Simulation summary

Rh-Co compound RhCo (R$\bar{3}$m, no. 166), (11$\bar{2}$0)-oriented surface, slab thickness = 6.6 Å by DFT-PBE -> magnetic moment 1.32 μB/atom
ordered AlP$_{0.375}$As$_{0.625}$ (R3m, no. 160), point defect V$_{\mathrm{Al}}^{×}$ (site 3 of 8), 48-atom cell, chemical potentials of the pure elements by DFT-PBE (remark: doubtful: it includes the strain energy of another functional's geometry) -> defect formation energy 4.90 eV
gallium sulfide (GaS) (R$\bar{3}$m, no. 166) by PBE+D3(BJ) -> a 3.617 angstrom, c-axis lattice parameter 23.08 angstrom, crystal density 3.879 g/cm^3, mean distance to the closest neighbouring atom 2.358 angstrom, mean spacing of neighbouring layers 7.693 angstrom; vs observed: a = 3.605, c = 23.45 Å (3-layer polytype, powder X-ray diffraction); GaS (hexagonal (lamellar), P63/mmc): density = 3.86 g/cm³
CSi$_3$ (P3m1, no. 156) by DFT-PBEsol -> electronic DOS in a window of about ±0.4 eV centered on the Fermi energy 0.225 states/eV per atom